DFT results

Within revPBE+D3, rock-salt rubidium iodide (#225) is found to have an a of 7.382 Å. In experiments on it, a = 7.34 Å (rock-salt, 298 K, powder X-ray diffraction). CASN (#9) was studied in SCAN, where its a equals 9.830 Å, its b lattice parameter equals 5.637 Å, its unit cell dimension c equals 5.031 Å and its unit-cell angle β equals 90.12 deg. Within rVV10, body-centered cubic barium is found to have a longitudinal wave velocity vl of 2.19 km/s, a speed of sound (shear) of 1.27 km/s and a Debye temperature of 102 K. In experiments on it, the longitudinal speed of sound is 2080 m/s (295 K), the transverse speed of sound is 1160 m/s (W type (bcc)) and the Debye temperature is 110 K (low temperature). Within LAK, KTP-type rubidium titanyl phosphate is found to have a cell volume per atom of 14 Å3/atom. Experimentally, it has a volume of 13.91 Å³/atom (293 K, diffraction). Within PBE, α-manganese molybdate is found to have a calculated electronic band gap of 1.6 eV. beta-Na2S2 (P63/mmc) was studied in BEEF-vdW, where its calculated electronic band gap equals 1.3 eV. rock-salt rubidium fluoride (#225) was studied in HSEsol, where its ωTO(Γ) equals 152 cm⁻¹. Experimentally, it has a zone-centre TO phonon of 154 cm⁻¹ (table mostly at 300 K). LaNiO2 (lanthanum nickel oxide) (#123) was studied in vdW-DF-cx (remark: in its own antiferromagnetic order), where its net spin moment equals 0.0 μB per atom. Within rev-vdW-DF2, γ-titanium aluminide (#123) is found to have a bulk modulus of 117 GPa. In experiments on TiAl (γ, P4/mmm), the bulk modulus is 111 GPa. rock-salt sodium bromide (#225) (based on the r²SCAN-rVV10 crystal structure) was studied in G0W0@r2SCAN, where its calculated electronic band gap equals 7.3 eV. As measured, it has a band gap of 7.5 eV (NaCl structure, approximate value). cubic magnesium germanide was studied in PBE+D3, where its longitudinal wave velocity vl equals 6.06 km/s, its speed of sound (shear) equals 3.83 km/s and its Debye temperature equals 454 K. Measurements on it find a Debye temperature of 363 K (300 K). Within MS2, NaFeO2 (Pna21) is found to have a cell volume per atom of 13 Å3/atom. When NaFeO2 (Pna21) is measured, the volume is 13.60 Å³/atom (diffraction). NaCl-type hafnium carbide was studied in r²SCAN, where its binding energy per atom relative to free atoms equals 8.07 eV/atom. Experiment gives it a cohesive energy of 1510 kJ/mol (B1). blue gold (In2Au) was studied in r2SCAN+rVV10, where its polycrystalline shear modulus G equals 23.4 GPa, its isotropic modulus of elasticity E equals 63.7 GPa, its isotropic Poisson's ratio equals 0.361, its elastic stiffness constant C11 equals 103 GPa, its elastic stiffness constant C12 equals 63.2 GPa and its elastic stiffness constant C13 equals 63.2 GPa. cubic zirconium nitride was studied in OFR2, where its bulk modulus equals 255 GPa. Measurements on it find a bulk modulus of 248 GPa. Within r2SCAN+D3, β-ferrous sulfate (remark: D3 may have made this false) is found to have a cell volume per atom of 12 Å3/atom. Experiment gives it a volume of 11.81 Å³/atom (293 K, diffraction). Within rVV10, orthorhombic perovskite lanthanum gallate is found to have an elastic stiffness constant C33 of 276 GPa, an elastic stiffness constant C44 of 86.6 GPa and an elastic stiffness constant C66 of 93.3 GPa. LiIO3 (P63) was studied in LDA (remark: of the electrons alone, at long wavelengths), where its RI equals 2.09 and its optical anisotropy Δn equals 0.128. Experimentally, it has a refractive index of 1.86 (single crystal) and a size of the birefringence of 0.1406 (α, single crystal, at 1060 nm). Within revPBE+D3, ZrGeO4 (I41/a) is found to have a polycrystalline shear modulus G of 86.6 GPa, an isotropic modulus of elasticity E of 228 GPa, an isotropic Poisson's ratio of 0.317, an elastic stiffness constant C11 of 389 GPa, an elastic stiffness constant C12 of 163 GPa and an elastic stiffness constant C13 of 126 GPa. BeAlSiO4(OH) (P21/c) was studied in r²SCAN, where its a equals 4.629 Å, its b lattice parameter equals 14.327 Å, its unit cell dimension c equals 4.780 Å and its unit-cell angle β equals 100.27 deg. As measured, it has c = 4.633 Å (euclase, monoclinic, single crystal, 300 K, P21/a setting, single-crystal XRD, on the paper's own axes). Heusler MnRu2Si (#225) was studied in vdW-DF3-opt2, where its Mn spin moment equals 2.90 Bohr magnetons. Within vdW-DF-cx, spinel V2FeO4 is found to have a net spin moment of 0.0 μB per atom. In experiments on V2FeO4 (Fd-3m), the saturation moment per atom is 0.279 μB (spinel, 4.2 K). Within CAM-B3LYP, matlockite-type lanthanum oxychloride (single point on the r2SCAN geometry) is found to have a calculated Eg^dir of 8.84 eV. Within PBEsol, rock-salt tantalum carbide is found to have a bulk modulus of 346 GPa. Experimentally, it has a bulk modulus of 344 GPa (room-temperature experiment of Brown et al. 1966). beta-FeB (Pnma) was studied in vdW-DF-cx, where its net spin moment equals 0.6 μB per atom. Experiment gives FeB (Pnma) a net moment of 0.55 μB/atom (from magnetic isotherms, on a polycrystal). Within PBEsol, monoclinic CaSi2O5 is found to have an a of 6.357 Å, a b lattice parameter of 8.392 Å, a unit cell dimension c of 6.575 Å and a unit-cell angle β of 113.44 deg. Experiment gives CaSi2O5 (C2/c) a = 6.342 Å (single crystal, single-crystal X-ray diffraction at room pressure, on the paper's own axes). skutterudite rhodium triarsenide was studied in rev-vdW-DF2, where its elastic stiffness constant C33 equals 228 GPa, its elastic stiffness constant C44 equals 70.6 GPa and its elastic stiffness constant C66 equals 70.6 GPa. Within revPBE, rhombohedral boron carbide is found to have a polycrystalline shear modulus G of 175 GPa, an isotropic modulus of elasticity E of 414 GPa, an isotropic Poisson's ratio of 0.186, an elastic stiffness constant C11 of 487 GPa, an elastic stiffness constant C12 of 108 GPa and an elastic stiffness constant C13 of 69.3 GPa. When it is measured, the shear modulus is 188 GPa (ceramic, hot pressed, 21.7 wt% C), the Young's modulus is 450 GPa (rhombohedral, 293 K) and the Poisson's ratio is 0.2 (ceramic, 296 K, hot pressed, porosity <5%). Within vdW-DF2, tungsten ditelluride (#31) is found to have a W spin moment of 0.00 Bohr magnetons. PbBi2S4 (Pnma) was studied in r2SCAN+rVV10, Reuss's bound, as under hydrostatic pressure, where its bulk modulus equals 26 GPa. Experimentally, PbBi2S4 (Pnma) has a bulk modulus of 43.9 GPa (galenobismutite, single crystal, single-crystal X-ray diffraction). Within MS2, niobium tin carbide MAX phase (#194) is found to have an a of 3.247 Å and a unit cell dimension c of 13.851 Å. In the lab, Nb2SnC (P63/mmc) shows a = 3.241, c = 13.802 Å. YAB (YAB) was studied in r2SCAN+rVV10, where its bulk modulus equals 209 GPa.